First-principles data

Crystal & Symmetry & System & Theory & Remark & Result & measured \\
\hline
O$_{9}$Ta$_{2}$V$_{4}$ (0001) & No. 165 & - & r2SCAN & - & surface formation energy 1.5 J/m2 & - \\
Ca$_{5}$In$_{2}$O$_{6}$ & No. 166 & - & r2SCAN & - & shear modulus μ 36 GPa; elastic modulus (E) 90 GPa & - \\
Cr$_{12}$InLu$_{7}$O$_{48}$ & No. 5 & silver interstitial defect & r2SCAN & - & V(host + one Ag atom) − V(host) 7.3 Å³; change in the cell's net magnetic moment due to a single silver interstitial 0.92 μB & - \\
CaO$_{4}$SrTi (100) & No. 57 & - & r2SCAN & - & ionization potential 4.1 eV & - \\
Cu$_{2}$O$_{13}$W$_{4}$ & No. 9 & - & r2SCAN & - & enthalpy of formation -2.0 eV/atom & - \\
InLiS$_{5}$Zn$_{3}$ (010) & No. 1 & - & r2SCAN & may be polar & surface formation energy 0.7 J/m2 & - \\
CaF$_{6}$Sr$_{2}$ (10-11) & No. 164 & - & r2SCAN+rVV10 & - & surface formation energy 0.7 J/m2 & - \\
AlP & No. 55 & - & r2SCAN & - & enthalpy of formation -0.5 eV/atom & AlP (F-43m): formation enthalpy = -166.5 kJ/mol (single crystal, 298 K) \\
Ga$_{8}$In$_{7}$P$_{16}$Sb & No. 5 & no spin & r2SCANh & - & mass per unit volume 4.48 g/cm³ & - \\
NdO$_{9}$Ta$_{3}$ & No. 26 & - & r2SCAN & - & volume per atom 14 Å³/atom & NdO9Ta3 (P21/m): volume = 12.79 Å³/atom (diffraction) \\
AcAs$_{2}$Pt$_{2}$ (001) & No. 62 & - & r2SCAN & - & surface formation energy 0.8 J/m2 & - \\
LuNi$_{8}$Pd$_{10}$ScTi$_{4}$ (102) & No. 123 & no spin & r2SCAN & - & surface formation energy 2.0 J/m2 & - \\
CGe$_{2}$Ta$_{2}$ (0001) & No. 164 & - & r2SCAN & - & work function 5.5 eV & - \\
MoO$_{5}$Si & No. 13 & - & r2SCAN+U+rVV10 & - & computed lowest direct bandgap 2.75 eV & - \\
Se$_{2}$Si & No. 72 & - & HSE06+D3 & - & volume per atom 26 Å³/atom & volume = 28.28 Å³/atom (diffraction) \\
Al$_{2}$O$_{3}$ & No. 15 & - & HSE06 & with a line 72% as strong at 372 cm⁻¹ & ω of the strongest Raman line (ω > 50 cm⁻¹, HSE06) 318 cm^-1 & - \\
F$_{8}$InLiMg$_{2}$ & No. 13 & - & HSE06 & - & computed energy band gap 7.3 eV & - \\
4H-Ag & P63/mmc & - & r2SCAN+rVV10 & - & volume per atom 17 Å³/atom & volume = 18.04 Å³/atom (diffraction) \\
corundum-type Co$_{2}$O$_{3}$ & - & - & r2SCAN+U, under hydrostatic pressure & - & bulk modulus B under hydrostatic conditions 276 GPa & - \\
Ge$_{2}$Zr (130) & No. 63 & - & r2SCAN & - & surface formation energy 1.3 J/m2 & - \\
B-Nb$_{2}$O$_{5}$ & - & - & rev-vdW-DF2 & - & mass per unit volume 5.20 g/cm³; decomposition energy (negative if stable) -80 meV per atom & density = 5.29 g/cm³ (B, X-ray) \\
HfN$_{3}$Y$_{2}$ (010) & No. 71 & - & r2SCAN & - & surface formation energy 1.2 J/m2 & - \\
Be$_{2}$GaN$_{5}$Si$_{2}$ & No. 20 & - & HSE06 & - & computed lowest direct bandgap 4.81 eV; computed band gap with SOC 4.75 eV & - \\
CdGeO$_{3}$ ilmenite (2-1-13) & - & - & r2SCAN & - & surface formation energy 1.0 J/m2 & - \\